Simulation summary

| crystal | space group | case | method | theoretical E_gap [eV] | measured |
|---|---|---|---|---|---|
| cubic barium titanium oxide | - | - | HSE06 | 3.26 | band gap = 3.41 eV (thermal gap from high-temperature equilibrium conductivity (above 600 C), conductivity minimum vs PO2) |
| Al2In2PAs3 | Cmmm, No. 65 | - | PBEsol+D3 | 0.00 | - |
| AuCr3 | Pm-3n, No. 223 | - | HSE03 | 0.00 | - |
| RhV4Nb | F-43m, No. 216 | [001] axis strained by +3%, remaining dimensions unchanged | HSE06 | 0.00 | - |
| Zn2SnCdTe4 | I-4, No. 82 | - | r2SCAN | 0.57 | - |
| GaMnGe | P4/nmm, No. 129 | under biaxial strain of +1.2% in the (001) plane | PBEsol+DMFT | 0.00 | - |
| molybdenum diphosphide | Cmc2_1, No. 36 | ε_[100] = -0.75%, uniaxial | PBEsol | 0.00 | unstrained MoP2 (orthorhombic Cmc21): band gap = 0 eV (metallic, no gap) |
| Ti3TaSi2 | Fmm2, No. 42 | - | r²SCAN-L | 0.00 | - |